Computed values

Na2CdPbO4 (P2/m), Bi substituting for Pb, 1 in 4
functional: HSE06
remark: doubtful: the cell isn't fully relaxed
calculated width of the largest electronic gap close to E$_{F}$: 0.840 eV
calculated ε(lowest unoccupied) − ε(highest occupied): 0.331 eV
net magnetic moment of the simulation cell (spin only): 1 μ_B
highest spin magnetic moment among all atomic sites: 0.209 μ_B

LiNbO3-type SnZnO$_{3}$ (R3c), Pd incorporated on the Zn sublattice, 1 out of 8
functional: optB86b-vdW
remark: doubtful
calculated width of the largest electronic gap close to E$_{F}$: 0.829 eV
experimental value: undoped SnZnO3 (R3c): band gap = 3.4 eV

KH8N3 (C2221)
functional: HSE06
calculated width of the largest electronic gap close to E$_{F}$: 3.852 eV
calculated ε(lowest unoccupied) − ε(highest occupied): 3.852 eV

ZrTeS$_{4}$, Nb incorporated on the Te sublattice in a sheet, 1 out of 6
functional: HSEsol
remark: doubtful
calculated width of the largest electronic gap close to E$_{F}$: 1.031 eV
calculated ε(lowest unoccupied) − ε(highest occupied): 1.031 eV

NaH$_{2}$S$_{2}$O$_{4}$ (C2), Te incorporated on the S sublattice (3-fold site), 1 out of 8
functional: DSH
calculated width of the largest electronic gap close to E$_{F}$: 5.742 eV
calculated ε(lowest unoccupied) − ε(highest occupied): 5.742 eV

A-type La$_{2}$O$_{3}$, Sc incorporated on the La sublattice, 1 out of 18
functional: PBEsol+U
calculated width of the largest electronic gap close to E$_{F}$: 3.758 eV
calculated ε(lowest unoccupied) − ε(highest occupied): 3.758 eV
experimental value: undoped La2O3 (P-3m1): band gap = 5.5 eV (optical edge)

15R-ZnS (R3m), C substituting for S (site 4 of 5), 20% C
functional: HSE06
remark: doubtful: the moment doesn't fit the electron count, so bands are partly filled on this k-mesh
calculated width of the largest electronic gap close to E$_{F}$: 1.257 eV
calculated ε(lowest unoccupied) − ε(highest occupied): 0.000 eV
net magnetic moment of the simulation cell (spin only): 0.889 μ_B
highest spin magnetic moment among all atomic sites: 0.309 μ_B
experimental value: undoped ZnS (phase not stated): band gap = 3.6 eV (bulk)

Sn$_{3}$Pb$_{5}$Te$_{8}$ (Cmmm)
functional: r2SCAN
calculated width of the largest electronic gap close to E$_{F}$: 0.265 eV
calculated ε(lowest unoccupied) − ε(highest occupied): 0.265 eV

Sn$_{3}$ZrS$_{8}$ (P3m1), As incorporated on the S sublattice (site 4 of 8), 1 out of 24
functional: rVV10
calculated width of the largest electronic gap close to E$_{F}$: 0.374 eV
calculated ε(lowest unoccupied) − ε(highest occupied): 0.000 eV

Al$_{2}$InBP$_{4}$ (C2), Si incorporated on the B sublattice, 1 out of 6
functional: HSE06
calculated width of the largest electronic gap close to E$_{F}$: 0.862 eV
calculated ε(lowest unoccupied) − ε(highest occupied): 0.000 eV

SrCsBr$_{3}$ (R$\bar{3}$), neutral Xe interstitial, simulation box of 30 atoms
functional: PBEsol
calculated width of the largest electronic gap close to E$_{F}$: 4.340 eV
calculated ε(lowest unoccupied) − ε(highest occupied): 4.340 eV

In$_{6}$NP$_{3}$As$_{2}$ (Cm), neutral vacant P site (site 2 of 3), simulation box of 36 atoms
functional: HSE06
calculated width of the largest electronic gap close to E$_{F}$: 0.286 eV
calculated ε(lowest unoccupied) − ε(highest occupied): 0.000 eV